Simulation summary

Sc5Bi4Se (R-3m) | r2SCAN meta-GGA | magnetic moment 0.0 μB/atom
Ti2Si2O7 (C2/m) | HSE06 hybrid DFT | magnetic moment 0.0 μB/atom
InAlBi2 (I-42d, no. 122) | r2SCAN meta-GGA | magnetic moment 0.0 μB/atom
BaPb2As2 (R-3m) | rev-vdW-DF2 | magnetic moment 0.0 μB/atom
Hf3GaN (Pm-3m) | r2SCAN meta-GGA | magnetic moment 0.0 μB/atom
NiTiTeO6 (P42nm, no. 102) | r2SCAN meta-GGA | magnetic moment 0.0 μB/atom
Ca3MgO4 (R-3m, no. 166) | r2SCAN meta-GGA | magnetic moment 0.0 μB/atom
wurtz-stannite Cu2MnSiSe4 | r2SCAN meta-GGA | magnetic moment 0.0 μB/atom
Ti2PdC (P63/mmc, no. 194) | r2SCAN meta-GGA | magnetic moment 0.0 μB/atom
diaspore-type scandium oxide hydroxide | r2SCAN+rVV10 | magnetic moment 0.0 μB/atom
SrGaGe (P63/mmc, no. 194) | r2SCAN meta-GGA | magnetic moment 0.0 μB/atom
tetragonal spinel cupric chromite | HSE06+D3 | magnetic moment 0.0 μB/atom; vs experiment: saturation moment per atom = 0.071 μB (tetragonally distorted normal spinel, approximate value)
NaGd4S5 (Immm, no. 71) | r2SCAN meta-GGA | magnetic moment 0.0 μB/atom
ZnCoFe4O8 (F-43m, no. 216) | HSE06 hybrid DFT | magnetic moment 1.2 μB/atom; vs experiment: Co0.5Zn0.5Fe2O4 (alloy, Fd-3m): saturation moment per atom = 0.8286 μB (nanostructure, 4 K, VSM to 10 T)
Fe6Ga2N (P4/mmm) | r2SCAN meta-GGA | magnetic moment 0.6 μB/atom
V5Mn4Os (P4/mmm, no. 123) | r2SCAN meta-GGA | magnetic moment 0.1 μB/atom
Bi2Mg4O9 (P-3c1, no. 165) | r2SCAN meta-GGA | magnetic moment 0.0 μB/atom
DyThNi4 (F-43m) | r2SCAN meta-GGA (remark: 4f moments left out) | magnetic moment 0.0 μB/atom
Na2S4O6·2H2O (C2, no. 5) | r2SCAN meta-GGA | magnetic moment 0.0 μB/atom
Ga2SiSe (I-42d, no. 122) | r2SCAN+rVV10 | magnetic moment 0.0 μB/atom
YPd4Au3 (Pmma) | r2SCAN meta-GGA | magnetic moment 0.0 μB/atom
AsTe5 (Cmmm, no. 65) | r2SCAN+rVV10 | magnetic moment 0.0 μB/atom
CuGaSnS4 (I-4) | r2SCAN meta-GGA | magnetic moment 0.0 μB/atom
Nb2Ni3Ge (P63/mmc) | revTPSS (remark: the magnetic order is undecided) | magnetic moment 0.3 μB/atom